Calculated properties

At the HSE06 level, Ca2SiO4 (space group P6_3mc) shows a calculated band gap Eg of 4.82 eV.
According to HSE06, Sr(OH)2 (space group Pnma) has a calculated band gap Eg of 6.01 eV.
At the HSE06 level, KNaAg2(CO3)2 (space group Cm) shows a calculated band gap Eg of 2.91 eV.
At the r²SCAN+rVV10 level, CsWOF5 (space group Cm) shows a calculated band gap Eg of 4.66 eV.
At the HSE06 level, Y2GeTe4 (space group R-3m) shows a calculated band gap Eg of 1.59 eV.
At the DD-RSH-CAM with spin-orbit coupling level, In2Te2Se (space group Imm2) shows a calculated band gap Eg of 1.61 eV.
At the r2SCAN level, V4SeS3 (space group Pmm2) shows a calculated band gap Eg of 1.27 eV.
According to r2SCAN, BaCa2F6 (space group P6_3/mcm) has a calculated band gap Eg of 7.35 eV.
At the optB86b-vdW level, LiHS·H2O (space group Pmn2_1) shows a calculated band gap Eg of 4.08 eV.
Experiment gives CsCdBr3 (P63/mmc) an optical gap of 4.1 eV (experimental value quoted from earlier work). At the GW (G₀W₀@HSE06) level, cubic perovskite CsCdBr3 (start: HSE06) shows a calculated band gap Eg of 3.11 eV.
According to DD-RSH-CAM with spin-orbit coupling, TlInCl2 (space group P-1) has a calculated band gap Eg of 1.98 eV.
According to HSE06, CaSiS3 (space group P2_12_12_1) has a calculated band gap Eg of 3.81 eV.
At the HSE06 level, AgBaYSe3 (space group Cmcm) shows a calculated band gap Eg of 2.11 eV.
At the r2SCAN level, LiMoAs2O7 (space group C2) shows a calculated band gap Eg of 1.47 eV.
At the PBE level, SrSn (space group Cmcm) shows a calculated band gap Eg of 0.00 eV.
According to PBE, Ta2Ni3Si (space group P63/mmc) has a calculated band gap Eg of 0.00 eV.
At the HSE06 level, CsAg2GaF6 (space group R3) shows a calculated band gap Eg of 3.67 eV.
At the r²SCAN+rVV10 level, Mn2Cl5 (space group C2/m) shows a calculated band gap Eg of 0.46 eV.
According to HSE06, NaBiF6 (space group R-3) has a calculated band gap Eg of 5.31 eV.
According to HSE06, PtInI7 (space group P-1) has a calculated band gap Eg of 1.51 eV.
At the DD-RSH-CAM with spin-orbit coupling level, Rb2ZnGeSe4 (space group I-42m) shows a calculated band gap Eg of 3.26 eV.
At the HSE06 level, Rb3Sn2HO3 (space group P-3m1) shows a calculated band gap Eg of 2.54 eV.
At the HSE06 level, Dion–Jacobson RbSr2Nb3O10 shows a calculated band gap Eg of 2.91 eV.
At the HSE06 level, Au3Se2Br (space group Cmcm) shows a calculated band gap Eg of 0.97 eV.
According to PBE, Y2CoZn (space group Pmn21) has a calculated band gap Eg of 0.00 eV.
At the DD-r²SCANH with spin-orbit coupling level, HgSi2O5 (space group C2) shows a calculated band gap Eg of 7.52 eV.
According to HSE06, K3BP2 (space group Immm) has a calculated band gap Eg of 2.23 eV.
At the DD-r²SCANH with spin-orbit coupling level, Li5Tc3O13 (space group P21) shows a calculated band gap Eg of 3.49 eV.
According to r²SCAN+rVV10, ThOsO4Cl4 (space group F-43m) has a calculated band gap Eg of 1.70 eV.
At the HSE06 level, HfTiN2Cl2 (space group P2/c) shows a calculated band gap Eg of 2.24 eV.
Experiment gives BiO2 (C2/c) an optical gap of 2.0 eV (monoclinic, powder, UV-Vis diffuse reflectance). At the HSE06 level, BiO2 (space group C2/c) shows a calculated band gap Eg of 2.34 eV.
At the r2SCAN level, NbMn2Co4Ge (space group P4/mmm) shows a calculated band gap Eg of 0.00 eV.